Simulation summary

Compound & Symmetry & measured & Functional & Cell volume per atom [A^3/atom] \\
\hline
Nb$_{3}$Ag$_{4}$ & I4/mmm, tetragonal & - & DFT-r2SCAN & 17.7 \\
WRh$_{3}$ & Pm-3m, cubic & WRh3 (P63/mmc): volume 14.00 Å³/atom (diffraction) & HSEsol & 13.6 \\